Simulation summary

* hafnium oxide (HfO2) in P42/nmc, +1.2% strain applied along the [001] axis: AM05 volume 11.0 Å³/atom; vs experiment: unstrained HfO2 (P21/c): volume = 11.53 Å³/atom (diffraction)